DFT results

compound, space group, system, method, remark, result, expt.
HfSTe, P3m1, uniaxial strain ∥ [11-20]: -1%, PBE+D3(BJ), -, ⟨ε⊥⟩ 0.179 %, -
PbCaHfSnO6, F-43m, -, MACE-MPA-0 (machine-learned potential), -, ΔHf -2.48 eV atom⁻¹, -
SbGaSeTe2, R3m, -, PBE+D3(BJ), -, ΔHf -0.21 eV atom⁻¹, -
NaEuCd2, P4/mmm, -, PBE, -, net magnetization 1.81 Bohr magnetons per atom, -
AlBAs2, -, sheet, HSE06, -, calculated bandgap energy 2.20 eV, -
BaEuZr2O6, P4/mmm, -, PBE+U, -, V/N 14.8 Å³/atom, -
ScCu2InO4, P-3m1, -, PBE, -, bulk modulus K 128 GPa, -
Al8P2As3Sb3, P3m1, -, LDA, -, ΔHf -0.34 eV atom⁻¹, -
BaPbTi2O6, Pmm2, (100) in-plane biaxial strain of +1.5%, r²SCAN, doubtful: it relaxed to a cell whose proportions differ from the given one's by over 8%, strain energy Es 2.909 meV atom⁻¹; half-trace of the in-plane stress tensor (compression negative) 2.522 GPa, -
In2CoF4, I4/mmm, -, LDA, -, calculated bandgap energy 0.00 eV, -
table salt, -, lattice fixed to that of AgCl, r²SCAN, -, calculated bandgap energy 6.15 eV, "unstrained NaCl (rock-salt, Fm-3m): band gap 8.5 eV (approximate)"
K2AgSbBr6, Fm-3m, lattice fixed to that of K2AgSbCl6, HSE06@PBE, -, calculated direct band gap 2.617 eV, -
SnSi3Ge4, Pmm2, (001) in-plane biaxial strain of -4.5%, r²SCAN, -, strain energy Es 46.64 meV atom⁻¹; half-trace of the in-plane stress tensor (compression negative) -7.386 GPa, -
Au3In, Pm-3m, -, PBEsol, -, ΔHf -0.11 eV atom⁻¹, -
HfPtSe4, P2/m, (100) in-plane biaxial strain of -1%, PBE+D3(BJ), -, strain energy Es 1.655 meV atom⁻¹; half-trace of the in-plane stress tensor (compression negative) -1.099 GPa, -
rock-salt zirconium mononitride, Fm-3m, uniaxial strain ∥ [001]: +1.5%, MACE-MPA-0 (machine-learned potential), without LO-TO splitting, top zone-centre optical mode 414 cm⁻¹, -
Al3GaO6, R-3, -, PBE, -, V/N 9.0 Å³/atom, -
Be5S4Se, I-4m2, -, LDA, doubtful, average electron effective mass 0.35 m0, -
Nb6AlAs, Pm-3, -, PBE+D2, -, density of states within about 0.2 eV of the Fermi energy 1.226 states/eV per atom, -
GeSi7, Amm2, -, PBEsol, -, longest Ge–neighbour distance in the first coordination sphere 2.396 angstrom, -
Mg7ZnSe8, Cmmm, -, r²SCAN, -, bulk modulus K 68 GPa, -
MoSiC2, P3m1, -, PBEsol, -, second-order elastic constant C33 461.0 GPa; second-order elastic constant C44 74.06 GPa; polycrystalline Poisson's ratio ν (Hill average) 0.304; longitudinal wave velocity of the polycrystalline aggregate 8.194 km s⁻¹; transverse wave speed cT in a polycrystalline solid 4.350 km s⁻¹; θD from elastic constants 641.6 K, -
bismuth(III) telluride, -, sheet, optB88-vdW, -, valence band maximum below the vacuum level 5.66 eV, -
Ni3Cu3Sn2, Pm, uniaxial strain ∥ [100]: -2%, PBEsol, -, "density of states within about 0.2 eV of the Fermi energy 0.483 states/eV per atom; strain energy Es 1.992 meV atom⁻¹; uniaxial stress (+ tensile, − compressive) -2.474 GPa", -
ScTeCl, -, "sheet, lattice fixed to that of GaTeCl", HSE06, -, CBM depth below vacuum 4.91 eV, -
HgZnTe2, P-4m2, "-4.5% strain along [001], no Poisson relaxation", PET-OMat-S (machine-learned potential), -, lowest q = 0 optical phonon frequency ν_opt (minus sign if imaginary) 27.26 cm⁻¹, -
ScIn2BN4, C2/m, -, r²SCAN, -, average B-site bond length (6 nearest neighbors) 2.093 angstrom, -
InAuSb2, P3m1, -, PET-OMat-S (machine-learned potential), -, V/N 33.1 Å³/atom, -
Mg3Cu3As4, P-43m, -, PET-OMAD-S (machine-learned potential), -, lowest q = 0 optical phonon frequency ν_opt (minus sign if imaginary) 27.15 cm⁻¹, -
rock-salt scandium mononitride, Fm-3m, -, r²SCAN, -, bulk modulus K 214 GPa, "bulk modulus 221 GPa (powder, synchrotron XRD in a diamond anvil cell to 53.9 GPa)"
LuNiSi3, Cmmm, -, PBE, -, net magnetization 0.00 Bohr magnetons per atom, -
corundum-type indium(III) oxide, -, (0001) in-plane biaxial strain of +1%, PBE0@PBE, -, calculated bandgap energy 2.98 eV, "unstrained In2O3 (corundum type, R-3c): band gap 3.0 eV (approximate)"